First-principles data

H$_2$As$_2$ZrO$_6$ [P-3] | r2SCAN+D3(BJ) | theoretical band gap 5.08 eV
NbAs [I4$_1$md], +5.4% shear strain between [100] and [001] | PET-MAD-S 1.6 (machine-learned potential) (remark: without LO-TO splitting) | top optical phonon 279 cm-1; vs experiment: NbAs (I41md): highest zone-centre phonon = 268 cm⁻¹ (at room temperature, by Raman spectroscopy, on a single crystal)
Rb$_2$CuAuO$_4$ [Amm2] | r2SCAN (remark: doubtful) | hole mass (harmonic mean over directions) 2.188 m_e
alpha-Ti [P63/mmc], -2% uniaxial strain along [0001] | PET-MAD-S 1.6 (machine-learned potential) | volume 17.3 Å³/atom; vs experiment: unstrained Ti (P63/mmc): volume = 17.66 Å³/atom (diffraction)
Cu$_2$HgSnSe$_3$Te [Cm], -0.5% biaxial strain in the (010) plane | r2SCAN | density of states within about 0.2 eV of the Fermi level 0.059 states/eV per atom | energy relative to the unstrained cell 0.395 meV/atom | mean in-plane stress, positive in tension -0.479 GPa
Y$_5$Si [C2/m] | PBEsol | density 4.510 g/cm³ | mean distance to the nearest neighbour 3.159 Å | lattice constant a 6.384 Å | lattice constant b 3.544 Å | lattice constant c 15.54 Å | β of the conventional cell 98.24 °
NiCu$_3$ [C2/m] | EAM (force field) | volume 11.6 Å³/atom
CuGe$_2$As$_3$ [Cc] | r2SCAN | lowest optical phonon at the zone centre (negative if imaginary) 59.18 cm⁻¹
PdAuIn$_4$ [P4/mmm] | LAK | theoretical band gap 0.00 eV
ZnInGaSe$_4$ [I-4] | r2SCAN | theoretical band gap 1.48 eV
Sc3In3GaN7 [R3m], -0.5% biaxial strain in the (0001) plane | HSE03 | theoretical band gap 1.48 eV
Zr$_2$RuZn [P4/mmm], on the lattice of Ti2RuZn | PBEsol | resistivity times mean free path, ρλ (in the basal plane) 12.04 10⁻¹⁶ Ω m² | resistivity times mean free path, ρλ (along c) 15.10 10⁻¹⁶ Ω m²
Al$_3$NP$_2$ [C222] | B3PW91 | theoretical band gap 1.26 eV
Sc3TaO [Pm-3m] | LDA | energy of formation -1.24 eV/atom
LaCuZnGa$_2$ [I-4m2] | PBEsol | lowest optical phonon at the zone centre (negative if imaginary) 50.17 cm⁻¹ | resistivity from phonons at 300 K (in the basal plane) 18.14 μΩ cm | resistivity from phonons at 300 K (along c) 14.76 μΩ cm | electron-phonon coupling constant λ 0.408 | electrons' mean free path at 300 K 8.260 nm
Ag$_2$CuAl [Imm2] | PBEsol | volume 14.8 Å³/atom